PET-OMAD-S (machine-learned potential) gives B2 ScAg (+1% [001] uniaxial strain) an average volume per atom of 19.3 A^3/atom. As measured, unstrained ScAg (Pm-3m) has a volume of 19.86 Å³/atom (diffraction). GGA-PBEsol predicts that Na4Mg3ZnAs4 (I-42m) has an average volume per atom of 22.0 A^3/atom. GGA-PBEsol gives TiPtSi (Pnma) an average volume per atom of 14.5 A^3/atom. r²SCAN gives AlB2-type ScB2 (pressurized to 5 GPa) an average volume per atom of 9.9 A^3/atom. When ScB2 (P6/mmm) at ambient pressure is measured, the volume is 10.08 Å³/atom (diffraction). GGA-PBEsol predicts that MgZn2O3 (I-4m2) (biaxially strained by -1% in the (100) plane) has an average volume per atom of 11.7 A^3/atom. r²SCAN gives RuCuNb2 (P4/mmm) an average volume per atom of 15.4 A^3/atom. GGA-PBEsol predicts that half-Heusler HfNiSn (F-43m) (biaxially strained by +2.4% in the (001) plane) has an average volume per atom of 18.9 A^3/atom. As measured, unstrained HfNiSn (F-43m) has a volume of 18.76 Å³/atom (diffraction). CHGNet 0.3.0 (machine-learned potential) predicts that rock-salt ScN (Fm-3m) (biaxially strained by -2.4% in the (001) plane) has an average volume per atom of 11.2 A^3/atom. In the lab, unstrained ScN (Fm-3m) shows a volume of 10.94 Å³/atom (diffraction). GGA-PBEsol predicts that AgRh (P4/mmm) has an average volume per atom of 15.1 A^3/atom. GGA-PBEsol predicts that L21 TiCu2In has an average volume per atom of 14.6 A^3/atom. Measurements on TiCu2In (Fm-3m) find a volume of 15.05 Å³/atom (diffraction). PBE+D3 gives 2H-SnS2 (P-3m1) (pressurized to 1 GPa) an average volume per atom of 22.5 A^3/atom. GGA-PBE predicts that AlBAs2 (P-4m2) (pressurized to 4 GPa) has an average volume per atom of 17.7 A^3/atom. DFT-LDA predicts that MgCNi3 (Pm-3m) has an average volume per atom of 10.4 A^3/atom. GGA-PBEsol gives kotulskite (PdTe) (P6_3/mmc) (pressurized to 1 GPa) an average volume per atom of 20.8 A^3/atom. Experimentally, PdTe (P63/mmc) at ambient pressure has a volume of 21.17 Å³/atom (diffraction). GGA-PBEsol gives γ-TiAl (+1% [110] uniaxial strain) an average volume per atom of 15.8 A^3/atom. GGA-PBE gives rock-salt HfN (biaxially strained by +1.2% in the (110) plane) an average volume per atom of 11.8 A^3/atom. When unstrained HfN (Fm-3m) is measured, the volume is 11.53 Å³/atom (diffraction). WC predicts that ordered Cd0.5Zn0.5Se (P-4m2) has an average volume per atom of 25.1 A^3/atom. PET-MAD-S 1.6 (machine-learned potential) gives ZrTa2C3 (P-3m1) an average volume per atom of 11.7 A^3/atom. GFN1-xTB (tight binding) gives diamond-cubic Ge (pressurized to 2 GPa) an average volume per atom of 23.7 A^3/atom. In experiments on Ge (Fd-3m) at ambient pressure, the volume is 22.63 Å³/atom (diffraction). PET-OMAD-S (machine-learned potential) gives ordered PtTe0.75S0.25 (I-42m) an average volume per atom of 24.2 A^3/atom. rSCAN predicts that zinc-blende LiBr has an average volume per atom of 25.1 A^3/atom. In the lab, LiBr (Fm-3m) shows a volume of 20.81 Å³/atom (diffraction). GGA-PBEsol gives RuO2 (P4_2/mnm) (+1.5% [110] uniaxial strain) an average volume per atom of 10.4 A^3/atom. In experiments on unstrained RuO2 (P42/mnm), the volume is 10.46 Å³/atom (diffraction). GGA-PBE gives rhombohedral perovskite KNbO3 an average volume per atom of 13.3 A^3/atom. When KNbO3 (P4mm) is measured, the volume is 12.98 Å³/atom (diffraction). r²SCAN predicts that 8H-SiC (initial space group P63mc, form 2) has an average volume per atom of 10.4 A^3/atom. When it is measured, the volume is 10.34 Å³/atom (8-layer polytype, diffraction).